DFT results

HSE06 run on CdZnSSe in Cm finished: theoretical E_g = 2.0 eV [observed: Cd0.5Zn0.5S0.5Se0.5 (wurtzite, P63mc): band gap 2.45 eV (film, 300 K, optical transmission)]
vdW-DF3-opt1 run on PtTe in R-3m, -1.2% uniaxial strain along [1-100] finished: theoretical E_g = 0.0 eV [observed: unstrained PtTe (R-3m): band gap 0 eV (a metal, no gap)]
HSE06 run on Ag₅Y in P4/mmm finished: average volume per atom = 20 A^3/atom
r²SCAN run on Nb2CrMn in Fm-3m, -2% uniaxial strain along [001] (remark: without LO-TO splitting) finished: highest optical phonon frequency at Γ = 280 cm⁻¹
HSE06 run on dolomite-type BaB₂SnO₆ finished: theoretical minimum direct band gap = 6.015 eV
r²SCAN run on NbWTi₂Si₄ in Pmm2 finished: E_form = -0.3 eV per atom
HISS run on Ti₂Zn in P6₃/mmc (remark: doubtful: a missing or small moment may come from starting with too little spin, or none; without LO-TO splitting) finished: highest optical phonon frequency at Γ = 281 cm⁻¹
WC run on AlGeP in P3m1 finished: theoretical E_g = 0.6 eV
HSE06 run on Sc₃CoIn₂ in P4/mmm, +1.2% isotropic strain within the (110) plane finished: average volume per atom = 21 A^3/atom
PET-OMat-S (machine-learned potential) run on Li₅CdCu₄ in Cmmm (remark: without LO-TO splitting) finished: highest optical phonon frequency at Γ = 431 cm⁻¹
r²SCAN run on Nb₂Ag in I4/mmm finished: average volume per atom = 18 A^3/atom
HSE06 run on TaZrC in P3m1 finished: E_form = -0.7 eV per atom
GGA-PBEsol run on Cd₃Hg₂Zn₃S₈ in P3m1 finished: θ_D^el = 230.2 K
r²SCAN run on NaY₂AgSe₄ in P2/m, uniaxial [010] strain of -1% finished: theoretical minimum direct band gap = 2.312 eV
r²SCAN run on Si4C3Ge in P-43m, at 6 GPa finished: theoretical E_g = 0.0 eV
PET-OMat-S (machine-learned potential) run on Zr8Ni3Ge in P422 finished: average volume per atom = 19 A^3/atom
rVV10 run on Zr₂SSe₂Te in P3m1 finished: lowest optical phonon frequency at Γ (imaginary shown as negative) = 20.06 cm⁻¹
r²SCAN run on Ti₂Cu₃Ga in R3̄m finished: magnetic moment = 0.5 μB/atom
HISS run on YZrZn₂ in Fm3̄m finished: N(E) within ~0.2 eV of E_F = 0.585 states/eV per atom, Fermi-surface average of v_F = 3.749 10⁵ m/s, G_VRH = 50.69 GPa, VRH Young's modulus = 127.2 GPa, elastic constant C11 = 127.2 GPa, elastic constant C12 = 65.65 GPa
HSE06+D3(BJ) run on Ta₆Te₃S in Amm2, uniaxial [010] strain of -3% finished: theoretical E_g = 0.0 eV
HSE06 run on GaTaO₄ (gallium orthotantalate) in Cmmm, uniaxial [010] strain of +2% finished: theoretical minimum direct band gap = 3.681 eV, strain energy E_s = 2.541 meV atom⁻¹, longitudinal stress in uniaxial tension (+) or compression (−) = 4.010 GPa
r2SCAN+SOC run on Ti3TaIn2 in P4/mmm finished: average volume per atom = 18 A^3/atom
PET-OMat-S (machine-learned potential) run on Ti₅Pt₃ in P4/mmm finished: G_VRH = 44.65 GPa, VRH Young's modulus = 122.3 GPa, elastic constant C11 = 191.4 GPa, elastic constant C12 = 158.1 GPa, elastic constant C13 = 130.4 GPa, elastic constant C33 = 192.8 GPa
PET-OMat-S (machine-learned potential) run on Ga₃AlSb₃As in Pm finished: E_form = -0.2 eV per atom
r2SCAN+D4 run on AgNO3 in R-3c, +1.5% shear strain between [0001] and [11-20] finished: theoretical E_g = 2.1 eV
r²SCAN run on TiAgCu in I4mm, in the unit cell of ZrAgCu (remark: without LO-TO splitting) finished: highest optical phonon frequency at Γ = 196 cm⁻¹
HSEsol run on AlB₃P₂As₂ in P3m1, (0001)-plane biaxial strain: +2%, cell clamped out of plane finished: strain energy E_s = 10.51 meV atom⁻¹, average in-plane stress (tensile positive) = 5.787 GPa
r²SCAN run on Nb₂TaMo₂ in I4/mmm finished: N(E) within ~0.2 eV of E_F = 0.770 states/eV per atom, polarization-averaged intraband plasma energy = 7.560 eV, ab-plane unscreened plasma frequency = 7.889 eV, ω_p ∥ c = 6.853 eV, ρ_0λ averaged over transport directions = 6.335 10⁻¹⁶ Ω m², basal-plane resistivity scaling figure of merit (ρ_0λ) = 5.893 10⁻¹⁶ Ω m²
OFR2 run on CsRb₃Tl₂In₂Te₄ in Pm finished: average volume per atom = 41 A^3/atom
r2SCAN-L run on FeCoSn₂Si₂ in C2 finished: N(E) within ~0.4 eV of E_F = 0.693 states/eV per atom
TASK run on Ba₂SrCaS₄ in P2/m finished: theoretical minimum direct band gap = 3.659 eV
MGGAC run on Be3PbS3Se in P3m1 finished: direction-averaged hole mass m_h (harmonic mean) = 0.627 mₑ